Simulation summary

Q: What does PET-MAD-S 1.6 (machine-learned potential) give for Ge5C3 [Pm]?
A: The average volume per atom is 14 Å^3/atom.

Task: estimate the rev-vdW-DF2 result for MgCdCu₂O₄ [P4mm, no. 99] (at 2.5 GPa).
Answer: average volume per atom 12 Å^3/atom

Q: What does PBE+D3 give for Sn₃GeS₈ [P2/m, no. 10]?
A: The average volume per atom is 22 Å^3/atom.

Q: What does DFT (PBE) give for MoFe₂B₄ [Immm, no. 71] (under biaxial strain of +2.25% in the (100) plane)?
A: The average volume per atom is 9 Å^3/atom.
In experiments on unstrained MoFe2B4 (Immm), the volume is 8.47 Å³/atom (diffraction).

Task: estimate the DFT (PBEsol) result for Ba₃WS₆ [Fm3̄m, no. 225].
Answer: average volume per atom 28 Å^3/atom

Task: estimate the revTPSS result for Ni₂Ge [P6₃/mmc, no. 194].
Answer: average volume per atom 11 Å^3/atom

Task: estimate the r2SCAN meta-GGA result for beta′-MoO₃ (under biaxial strain of -0.5% in the (001) plane).
Answer: average volume per atom 13 Å^3/atom
Experimentally, unstrained MoO3 (P21/c) has a volume of 13.18 Å³/atom (diffraction).

Q: What does PET-OMAD-S+D3(BJ) (machine-learned potential) give for InAlP₂ [P4̄m2, no. 115] (-1% strain applied along the [110] axis)?
A: The average volume per atom is 22 Å^3/atom.

Task: estimate the PBE+U result for Rb₆FeNiO₅ [Cm, no. 8].
Answer: average volume per atom 23 Å^3/atom

Q: What does rev-vdW-DF2 give for W3O5Se4 [Amm2]?
A: The average volume per atom is 22 Å^3/atom.

Q: What does DFT (PBE) give for B-phase VO₂ (under biaxial strain of +2% in the (100) plane)?
A: The average volume per atom is 12 Å^3/atom.
In experiments on unstrained VO2 (C2/m), the volume is 11.42 Å³/atom (diffraction).

Q: What does PBE+D3 give for orthorhombic perovskite NaMgF₃ (+1.5% strain applied along the [100] axis)?
A: The average volume per atom is 12 Å^3/atom.
Experiment gives unstrained NaMgF3 (Pnma) a volume of 11.15 Å³/atom (4 K, diffraction).

Q: What does DFT-LDA give for Sc2AlN3 [I4/mmm] (+1.2% biaxial strain in the (110) plane)?
A: The average volume per atom is 10 Å^3/atom.

Q: What does DFT (PBEsol) give for Cs₃ZnCl₅ [I4/mcm, no. 140]?
A: The average volume per atom is 33 Å^3/atom.
Experiment gives Cs3ZnCl5 (I4/mcm) a volume of 34.39 Å³/atom (292 K, diffraction).

Task: estimate the DFT (PBE) result for CaTiMoO₆ [P312, no. 149] (+2% strain applied along the [0001] axis).
Answer: average volume per atom 13 Å^3/atom

Task: estimate the DFT (PBE) result for ZrNbN2 [P4/mmm] (+1.2% biaxial strain in the (001) plane).
Answer: average volume per atom 12 Å^3/atom

Q: What does DFT (PBEsol) give for CdCu₃O₄ [Pm, no. 6]?
A: The average volume per atom is 12 Å^3/atom.

Q: What does DFT-LDA give for CsCl-type TiRh?
A: The average volume per atom is 14 Å^3/atom.
As measured, TiRh (P4/mmm) has a volume of 14.95 Å³/atom (diffraction).

Task: estimate the PET-OMAD-S (machine-learned potential) result for HfZrNbN₃ [P3m1, no. 156] (+1.5% strain applied along the [0001] axis).
Answer: average volume per atom 11 Å^3/atom

Task: estimate the DFT (PBEsol) result for CuAu-ordered GaAlN₂.
Answer: average volume per atom 11 Å^3/atom

Task: estimate the r2SCAN meta-GGA result for Ge₃Hf₃N₈ [P6̄, no. 174].
Answer: average volume per atom 15 Å^3/atom

Q: What does DFT (PBEsol) give for ScVZn₂ [P4/mmm, no. 123]?
A: The average volume per atom is 16 Å^3/atom.

Task: estimate the DFT (PBEsol) result for InAl₃O₆ [R3, no. 146].
Answer: average volume per atom 10 Å^3/atom

Q: What does vdW-DF-C09 give for Au3Cd [Pm-3m] (at 3 GPa)?
A: The average volume per atom is 17 Å^3/atom.
Experimentally, Au3Cd (P4/mmm) at ambient pressure has a volume of 17.46 Å³/atom (diffraction).

Q: What does DFT (PBEsol) give for MnTe2 [Pa-3]?
A: The average volume per atom is 21 Å^3/atom.

Q: What does DFT (PBEsol) give for Ti2VC3 [Immm] (+0.5% biaxial strain in the (100) plane)?
A: The average volume per atom is 10 Å^3/atom.

Q: What does PET-OMAD-S (machine-learned potential) give for Pt2SnSi [Pmn21] (+1% biaxial strain in the (001) plane)?
A: The average volume per atom is 17 Å^3/atom.

Task: estimate the PET-OMAD-S (machine-learned potential) result for Rb₂TeO₃ [C2/m, no. 12] (under biaxial strain of +1% in the (010) plane).
Answer: average volume per atom 24 Å^3/atom
Experiment gives unstrained Rb2TeO3 (C2/m) a volume of 22.73 Å³/atom (diffraction).

Q: What does CHGNet 0.3.0 (machine-learned potential) give for GaAlSb2 [Pm] (+0.8% uniaxial strain along [010])?
A: The average volume per atom is 30 Å^3/atom.

Q: What does PET-OMat-S (machine-learned potential) give for SnSi₂GeO₈ [C2, no. 5] (+2.4% strain applied along the [010] axis)?
A: The average volume per atom is 16 Å^3/atom.

Task: estimate the MACE-MPA-0 (machine-learned potential) result for In₂GaAlO₆ [P6̄m2, no. 187] (under biaxial strain of -3% in the (0001) plane).
Answer: average volume per atom 11 Å^3/atom

Task: estimate the DFT-LDA result for α-AlH₃ (under biaxial strain of -2.4% in the (0001) plane).
Answer: average volume per atom 7 Å^3/atom
In experiments on unstrained AlH3 (Pnnm), the volume is 9.52 Å³/atom (293 K, diffraction).